compound, space group, system, method, remark, result, experimental value
platinum(II) sulfide (PtS), "P42/mmc, No. 131", +3% biaxial strain in the (100) plane, MACE-MPA-0 (machine-learned potential), -, energy difference ΔE with respect to the unstrained lattice 24.14 meV atom⁻¹; mean in-plane stress σ_∥ (positive = tensile) 6.529 GPa, -
cubic perovskite SrIrO3, -, -, PBEsol, -, mean atomic volume 12 Å^3/atom, -
zirconium oxysulfide (ZrOS), "F-43m, No. 216", -, WC, -, calculated band gap E_g 1.1 eV, -
Ti2NbGe6, "C222, No. 21", -3% biaxial strain in the (010) plane, r2SCAN, -, calculated band gap E_g 0.0 eV, -
CGeSi14, "P-42m, No. 111", -, AM05, -, E_f 0.1 eV/atom, -
CrO3, Ama2, +1.5% uniaxial strain along [001], LDA, -, calculated band gap E_g 1.8 eV, unstrained CrO3 (Ama2): band gap = 2.0 eV
TiVO4, "I-4m2, No. 119", at 8 GPa, PBE, -, DOS within ~0.2 eV of E_F 0.482 states/eV per atom; spin polarisation in the vicinity of the Fermi level 93.43 %; largest on-site spin moment 1.071 Bohr magnetons, -
SnGe2SiO8, P2/m, +0.5% biaxial strain in the (001) plane, r2SCAN, -, calculated band gap E_g 2.4 eV, -
BaSr2Zr3O9, "P-3m1, No. 164", -, r2SCAN, -, mean atomic volume 14 Å^3/atom, -
cesium germanium chloride (CsGeCl3), "R3m, No. 160", -, PBEsol, -, bulk modulus B 14 GPa, -
WReTe4, P-6m2, -, r2SCAN, -, DOS within ~0.2 eV of E_F 0.523 states/eV per atom, -
TiBiFe2O6, "R3, No. 146", +0.8% uniaxial strain along [1-100], PET-OMat-S (machine-learned potential), not the ground state, energy difference ΔE with respect to the unstrained lattice 0.321 meV atom⁻¹; uniaxial stress σ (positive in tension) 1.108 GPa, -
BiPF10, P-1, -, PBE+D3(BJ), -, E_f -2.1 eV/atom, -
MoReB2, "I41md, No. 109", -, PBE, -, mean atomic volume 10 Å^3/atom, -
WC-type MoN, P-6m2, -, PET-MAD-S 1.6 (machine-learned potential), -, mean atomic volume 10 Å^3/atom, MoN (P63mc): volume = 10.01 Å³/atom (diffraction)
sodium niobate (NaNbO3), "R3m, No. 160", +2.4% biaxial strain in the (11-20) plane, PET-OMat-S (machine-learned potential), -, energy difference ΔE with respect to the unstrained lattice 8.744 meV atom⁻¹; mean in-plane stress σ_∥ (positive = tensile) 4.251 GPa, -
ordered Si0.5Sn0.5, "Pmma, No. 51", -, MACE-MPA-0 (machine-learned potential), -, mean atomic volume 27 Å^3/atom, -
ScGa3O6, "Cm, No. 8", -, PBEsol, doubtful, mean atomic volume 11 Å^3/atom, -
NbTa2O6, "P-3m1, No. 164", +1.2% biaxial strain in the (0001) plane, PBE, -, ε_zz (z normal to the (0001) plane) -1.607 %, -
VRuSi, "Ima2, No. 46", -, PBE, -, E_f -0.5 eV/atom, -
Pb2Hf2N3F3, "Pmmm, No. 47", -, LDA, -, calculated band gap E_g 0.0 eV, -
Ba3ZrTi2O9, "Cmm2, No. 35", at 7.5 GPa, PW91, -, mean atomic volume 13 Å^3/atom, -
cubic lithium bismuthide, -, -, GW (G₀W₀@PBE), -, calculated E_g^dir 1.705 eV, -
GaVS2Se2, "Pm, No. 6", +3.6% shear strain between [001] and [010], PBE+D3(BJ), -, mean nearest-neighbour (NN) spacing 2.372 Å; minimum first-shell coordination distance d_min of Ga 2.375 Å; maximum first-shell Ga–neighbour separation r_max 2.597 Å, -